## AlAuNb (112̄0) (space group P6̄m2, No. 187), 13.1 Å thick
DFT (PBEsol) results
work function: 4.7 eV

## Ti3Mo2Pt (space group Cmmm), (010) surface, 19.9 Å film
r²SCAN+SOC results
remark: doubtful: it includes the strain energy of another functional's geometry
surface energy γ: 2.3 J m-2

## AmOCl (americium oxychloride) (space group P4/nmm, No. 129), (100) surface plane, 7.9 Å thick
hybrid DFT (HSE06) results
remark: doubtful: it includes the strain energy of another functional's geometry
surface energy γ: 0.6 J m-2

## Cd2SSe (space group I-42d), (110) surface, 4.2 Å film
hybrid DFT (HSE06) results
avg. NN distance rNN: 2.493 Å
vertical distance between the film's topmost and bottommost nuclei: 2.689 Å
closest atom–atom distance: 2.459 Å

## Ga₁₀PdLa₂, (101) slab, thickness t ≈ 13 Å (ordered-cell indices), Al substitution at the outermost Ga sites
DFT (r2SCAN) results
density of states within about 0.2 eV of the Fermi energy: 0.301 states/eV per atom

## Zn₂AuMg₃ (110) (space group P4/mmm, No. 123), 4.7 Å thick
DFT (PBEsol) results
remark: doubtful: the cells may differ in a second way, such as a distortion that only some of them made, so their differences needn't come from the stated change
work function: 3.8 eV

## RaLi₂GeTe₄ (space group I4̄2m, No. 121)
DFT (r2SCAN) results
electron effective mass: 0.34 m0

## Ga₂CuPd₃ (110) (space group P4/mmm, No. 123), 6.6 Å thick
r²SCAN+SOC results
work function: 4.8 eV

## MnFeNi6 (space group P4/mmm), neutral Ni vacancy (next to 4 Mn and 8 Ni), 32-atom cell, from the pure elements
PET-OMat-S (machine-learned potential) results
energy of formation: 1.8 eV

## Fe₅Cr₄ (110) (space group I4/mmm, No. 139), 11.8 Å thick
DFT (r2SCAN) results
density of states within about 0.2 eV of the Fermi energy: 0.665 states/eV per atom
near-EF spin polarization: -1.50 %
highest spin magnetic moment among all atomic sites: 3.072 Bohr magnetons

## ordered Cs₀.₅Rb₀.₅Ag₃TeS (space group Cm, No. 8)
HISS+SOC results
electron effective mass: 0.54 m0

## CuNi₃Co₃ (space group P6₃/m, No. 176), Ni(Cu)⁰ defect, relative to the pure elements, supercell of 28 atoms
DFT (LDA) results
remark: doubtful: it includes the strain energy of another functional's geometry
energy of formation: -0.4 eV

## YRhAu2 (space group I4/mmm), (100) surface, 8.0 Å film
mTASK results
work function: 3.2 eV

## CrNa₂F₄ (010) (space group P2₁/c, No. 14), 9.4 Å thick
DFT (r2SCAN) results
magnetic moment per atom: 0.6 μB per atom

## GaInNSb (space group Pmn2₁, No. 31)
r²SCAN+SOC results
formation enthalpy: 0.0 eV atom⁻¹

## Pr₂CuO₄ (praseodymium cuprate) (space group I4/mmm, No. 139)
DFT (PBEsol) results
cell length a: 3.907 Å
unit-cell edge length c: 11.71 Å
mass per unit volume: 7.604 g/cc
avg. NN distance rNN: 2.157 Å
closest atom–atom distance: 1.954 Å
observed: a = 3.962, c = 12.214 Å (diffraction)

## AlCuNiIr (110) (space group F4̄3m, No. 216), 6.2 Å thick
DFT (PBEsol) results
remark: doubtful: the cell's symmetry or starting geometry may have kept it from a lower structure
work function: 5.1 eV

## D019 Ir₃Mo, Cu(Mo) defect, 1 in every 6 substituted
DFT (LDA) results
remark: doubtful: it includes the strain energy of another functional's geometry
substitution energy E_sub: 1.7 eV

## SnIn₂Ag₂ (space group P4/mbm, No. 127)
hybrid DFT (HSE06) results
remark: doubtful
density of states within about 0.2 eV of the Fermi energy: 0.370 states/eV per atom

## SnCo (space group Pm3̄m, No. 221)
DFT (PBEsol) results
calculated band gap: 0.0 eV
observed: SnCo (P6/mmm): band gap = 0 eV (metallic, no gap)

## Sc3AgAl3Ge2 (space group P31m), neutral Sc-on-Al antisite, 27-atom cell, from the pure elements
DFT (PBEsol) results
energy of formation: 0.3 eV

## TlRuOCl₄, Te(Cl) defect in a sheet, 1 in every 16 substituted
DFT (PBEsol) results
remark: doubtful
work function: 6.2 eV

## In₃TiSc₁₂ (space group P4/mmm, No. 123), Mg(In) defect (site 1 of 2), 1 in every 6 substituted
DFT (PBEsol) results
density of states within about 0.4 eV of the Fermi energy: 1.397 states/eV per atom

## V₂Ti₂C₃ (space group C2/m, No. 12)
DFT (r2SCAN) results
density of states within about 0.4 eV of the Fermi energy: 0.410 states/eV per atom